Computed values

Calculations on white tin (tin) ((110)-plane biaxial strain: +0.5%) with PBEsol yield a theoretical bandgap of 0.0 eV. In experiments on unstrained Sn (I41/amd), the band gap is 0 eV (a metal, no gap).
Calculations on orthorhombic dicalcium germanide ((001)-plane biaxial strain: -1.5%) with HSE06@PBE yield a theoretical minimum direct band gap of 0.787 eV.